{"formula": "Zn2Rb2AsP", "sg": "P-3m1", "case": "superlattice period 2 + 2", "xc": "PET-MAD-S 1.6+D3(BJ) (machine-learned potential)", "E_form [eV/atom]": -0.6}
{"formula": "AuAgSr2Ba2O4F2", "sg": "C2/m", "case": "superlattice period 4 + 4", "xc": "HISS+SOC", "orientationally averaged effective hole mass (harmonic average) [m₀]": 7.603}
{"formula": "Ga4Au2ReFe", "sg": "P2/m", "case": "superlattice period 2 + 2", "xc": "PET-OMat-S (machine-learned potential)", "E_form [eV/atom]": 0.0}
{"formula": "InCuAu4", "sg": "Cmmm", "xc": "DFT-PBEsol", "calculated energy band gap [eV]": 0.0}
{"formula": "CuNi3Ca2Si2", "sg": "P3m1", "xc": "SevenNet-0 (machine-learned potential)", "E_form [eV/atom]": -0.5}
{"formula": "GaAlTe2", "sg": "P4/mmm", "case": "superlattice period 1 + 1", "xc": "DFT-PBEsol", "θD from elastic constants [K]": 237.8}
{"formula": "Pb2Sb2O4ICl", "sg": "Amm2", "xc": "DFT (LDA)", "remark": "doubtful: it includes the strain energy of another functional's geometry", "E_form [eV/atom]": -1.3}
{"formula": "VZnAlGa", "sg": "I-4m2", "case": "1 + 1 superlattice", "xc": "DFT-PBEsol", "atomic volume [Å^3/atom]": 14}
{"formula": "NiSiGe", "sg": "P4/mmm", "case": "superlattice period 2 + 2", "xc": "SevenNet-0 (machine-learned potential)", "VRH shear modulus G [GPa]": 22.53, "Hill-averaged Young's modulus [GPa]": 63.72, "Poisson's ratio (Hill)": 0.414, "longitudinal wave speed cL in a polycrystal [km s⁻¹]": 5.035, "transverse sound velocity vt of the polycrystalline aggregate [km s⁻¹]": 1.925, "θD from elastic constants [K]": 266.5}
{"formula": "ZnCrHf2", "sg": "P4/mmm", "xc": "MACE-MPA-0 (machine-learned potential)", "E_form [eV/atom]": -0.1}
{"formula": "In2H2SeS", "sg": "P-1", "case": "superlattice period 2 + 2", "xc": "rev-vdW-DF2", "electron effective mass [m₀]": 0.27}
{"formula": "Al2SbAs", "sg": "P-3m1", "case": "superlattice period 2 + 2", "xc": "DFT-PBEsol", "E_form [eV/atom]": -0.1}
{"formula": "BaSr2TeSeS", "sg": "P1", "case": "1 + 1 superlattice", "xc": "DFT-HSE06", "remark": "doubtful", "electron effective mass [m₀]": 0.39}
{"formula": "Hg3Cd3S4Se2", "sg": "P1", "case": "superlattice period 1 + 1", "xc": "DFT-HSE06", "calculated energy band gap [eV]": 0.9}
{"formula": "Sn2Ir2SeS", "sg": "P-1", "case": "superlattice period 4 + 4", "xc": "PET-OMat-S (machine-learned potential)", "VRH shear modulus G [GPa]": 63.03, "Hill-averaged Young's modulus [GPa]": 160.4, "Poisson's ratio (Hill)": 0.273, "longitudinal wave speed cL in a polycrystal [km s⁻¹]": 4.462, "transverse sound velocity vt of the polycrystalline aggregate [km s⁻¹]": 2.495, "θD from elastic constants [K]": 304.5}
{"formula": "CsKRbAu3As2", "sg": "R3m", "case": "1 + 1 superlattice", "xc": "DFT-r2SCAN", "electron effective mass [m₀]": 0.30}
{"formula": "Po2Bi2S", "case": "two-dimensional structure, bilayer, 180° twist, Po on top of Po", "xc": "HSE06+D3", "conduction band minimum below the vacuum level [eV]": 4.2}
{"formula": "MoAsP", "sg": "Pmc21", "case": "1 + 1 superlattice", "xc": "DFT-HSE06", "atomic volume [Å^3/atom]": 16}
{"formula": "InCuSeS", "sg": "Pmm2", "case": "superlattice period 3 + 3", "xc": "DFT-PBEsol", "bulk modulus B [GPa]": 69}
{"formula": "SrC2", "sg": "C2/m", "xc": "DFT-PBEsol", "atomic volume [Å^3/atom]": 19, "measured": "SrC2 (I4/mmm): volume = 19.09 Å³/atom (diffraction)"}
{"formula": "Ru2BC", "sg": "P-6m2", "case": "superlattice period 1 + 1", "xc": "DFT-HSE06", "remark": "doubtful: it includes the strain energy of another functional's geometry", "E_form [eV/atom]": 0.0}
{"formula": "HgCdSe2", "sg": "P4/mmm", "case": "superlattice period 1 + 1", "xc": "TM", "electronic DOS in a window of about ±0.4 eV centered on the Fermi energy [states/eV per atom]": 0.307}
{"formula": "PbInPt5Cu5", "sg": "Pmm2", "case": "superlattice period 2 + 2", "xc": "DFT-r2SCAN", "electronic DOS in a window of about ±0.4 eV centered on the Fermi energy [states/eV per atom]": 0.397}
{"formula": "CdMgRbCsSb2", "sg": "Pm", "case": "superlattice period 2 + 2", "xc": "PET-OMAD-S (machine-learned potential)", "E_form [eV/atom]": -0.5}